Computed values

Calculations on hexagonal tin(II) sulfide (SnS) (space group P6₃mc) with optB86b-vdW yield a volume of 26.2 Å³ per atom. In the lab, SnS (Pnma) shows a volume of 24.54 Å³/atom (diffraction).

Calculations on tetragonal CdBaSb₂ (space group I4/mmm) with DFT (r2SCAN) yield a volume of 32.5 Å³ per atom.

Calculations on monoclinic MoO₅Se (space group P2₁/c) with r2SCAN+U yield a volume of 14.8 Å³ per atom.

Calculations on tetragonal MnLiF₅ (space group I-4) with r2SCAN+U yield a volume of 11.6 Å³ per atom.

With r2SCAN+D4, we obtain for monoclinic NH₄PCl₄ (space group C2/m) a volume of 18.5 Å³ per atom.

With DFT (r2SCAN), we obtain for tetragonal K₃BP₂ (space group P4₂/mnm) a volume of 31.6 Å³ per atom. In the lab, K3BP2 (C2/c) shows a volume of 29.20 Å³/atom (diffraction).

With DFT (r2SCAN), we obtain for RbPbF3 (space group Pnma) a volume of 20.8 Å³ per atom.

Calculations on rhombohedral ordered Bi₂Te₁.₅Se₁.₅ (space group R-3m) with r2SCAN+rVV10 yield a volume of 35.0 Å³ per atom.

Calculations on hexagonal TaZr₂B₆ (space group P6/mmm) with DFT (r2SCAN) yield a volume of 9.8 Å³ per atom.

With HSEsol, we obtain for tetragonal BiPbRbF₆ (space group I4mm) a volume of 17.2 Å³ per atom.

With DFT (PBE), we obtain for PbI2 (space group P-3m1) a volume of 49.5 Å³ per atom. Experimentally, PbI2 (P-3m1) has a volume of 41.79 Å³/atom (diffraction).

With r2SCAN+rVV10, we obtain for orthorhombic Hf₂LaTlS₆ (space group Pmc2₁) a volume of 23.2 Å³ per atom.